{"formula": "GaAs with 10^17.9 magnesium dopant atoms per cubic centimetre, synthesized at 600 °C with the anion share set to 0.5", "xc": "VASP (PBEsol)", "remark": "an upper limit", "log10 of the compensating charge density in e/cm³": 12}
{"formula": "ε-Cu3Sb", "sg": "Pmmn", "xc": "r²SCAN", "net magnetization [μB per atom]": 0.00}
{"formula": "B1 CaTe", "xc": "HSE06", "theoretical smallest direct gap [eV]": 3.51}
{"formula": "Cu2LuO4Sc", "sg": "P-3m1", "xc": "r²SCAN", "net magnetization [μB per atom]": 0.00}
{"formula": "Si: silicon with 2 C and 1 F added, structure d6a6c4", "xc": "Our DFT code (PBEsol)", "relative energy (starting structure = 0) [eV]": 0.20}
{"formula": "Cl6GaRh", "sg": "P4332", "xc": "r²SCAN", "volume per atom [Å³/atom]": 30.1}
{"formula": "LaSiTc", "sg": "Pnma", "xc": "r²SCAN", "volume per atom [Å³/atom]": 19.7}
{"formula": "VCrSi4", "sg": "P6422", "case": "interstitial H", "xc": "r²SCAN", "binding energy for single-H insertion [eV]": -1.12, "ΔV on adding one H atom [Å³]": 2.4, "M_tot(host cell + one H atom) − M_tot(host cell) [μ_B]": -1.01}
{"formula": "As2Mg3", "sg": "R32", "xc": "r²SCAN", "theoretical smallest direct gap [eV]": 1.86, "experiment": "As2Mg3 (cubic, Ia-3): band gap 2.6 eV"}
{"formula": "IrThZn", "sg": "Pnma", "xc": "r²SCAN", "volume per atom [Å³/atom]": 20.3}
{"formula": "niobium-doped WSe2 with a dopant concentration of 10^20 cm⁻³, annealed at 650 °C after growth at 675 °C, an anion share of 0.6 and a hydrogen partial pressure of 10^−0.5 bar", "xc": "HSE06 defect energies with mass action", "remark": "an upper limit", "log10 of the compensating charge density in e/cm³": 12}
{"formula": "CdO4Sb2", "sg": "C2/m", "xc": "r²SCAN", "net magnetization [μB per atom]": 0.00}
{"formula": "Hf5Hg3C4", "sg": "P-3m1", "xc": "r2SCAN+rVV10", "volumetric mass density [g/cc]": 13.73, "decomposition energy (negative if stable) [meV/atom]": -4, "cohesive energy Ec [eV/atom]": 6.35, "N(EF) [per eV per atom]": 0.21}
{"formula": "(Ta, O)-codoped MoSe2 (10^20.7 and 10^16.3 cm⁻³, respectively) grown at 1100 °C with anion share 0 under a hydrogen partial pressure of 10^−4 bar and post-annealed at 675 °C", "xc": "Our DFT code (r2SCAN)", "remark": "in holes, at the solubility limit", "log10 of the doping limit in cm⁻³": 20.98}
{"formula": "H5K2MgNa", "sg": "P4/nmm", "case": "element: Na, temperature: 600, vacancies: 2", "xc": "PET-MAD, by classical dynamics", "remark": "an upper limit", "log10 of the Na tracer diffusion coefficient (or its upper bound) at 600 K with 2% Na vacancies, from MD with a universal interatomic potential [cm²/s]": -5.35, "log₁₀ σ_Na (ionic, 600 K, 2% of Na sites vacant, universal-potential MD, value or upper limit) [S/cm]": -1.07}
{"formula": "isolated Ta impurity in HfO2 at Δμ(O) = −1 eV", "xc": "VASP (PBEsol, Makov-Payne)", "thermal ionisation energy of the first trapped electron [eV]": 0.495, "optical depth of the first trapped electron [eV]": 1.08, "binding energy E_bind [eV]": 0.000}
{"formula": "SnS with 10^19.25 sodium dopant atoms per cubic centimetre, synthesized at 250 °C with the anion share set to 1", "xc": "Our DFT code (r2SCAN)", "remark": "in holes, at the solubility limit", "log10 of the doping limit in cm⁻³": 19.96}
{"formula": "CoAsS", "sg": "Pmn21", "xc": "r2SCAN+rVV10", "volume per atom [Å³/atom]": 14.6, "experiment": "CoAsS (Pca21): volume 14.49 Å³/atom (diffraction)"}
{"formula": "Rh3STe", "sg": "R3", "xc": "r²SCAN", "volume per atom [Å³/atom]": 17.6}
{"formula": "L21 GeRu2V", "xc": "r²SCAN", "enthalpy of formation [eV/atom]": -0.42}
{"formula": "GaSe, doped with 10^16.55 cm⁻³ Zn, grown at 900 °C with anion share 1", "xc": "VASP (PBEsol with hybrid band edges)", "log₁₀ of the valence-band hole concentration in cm⁻³": 14.38, "dopant supersaturation [eV]": -0.559}
{"formula": "Al2O3: α-Al2O3 with 4 N added and 2 O removed, in charge state −2, structure 2a3b9c", "xc": "r²SCAN", "relative energy (starting structure = 0) [eV]": -0.71}
{"formula": "CdP2H6Br2", "sg": "C2/m", "xc": "r2SCAN+rVV10", "volume per atom [Å³/atom]": 16.9}
{"formula": "AuScY", "sg": "Pnma", "case": "(010)-oriented surface", "xc": "r²SCAN", "workfunction [eV]": 3.49}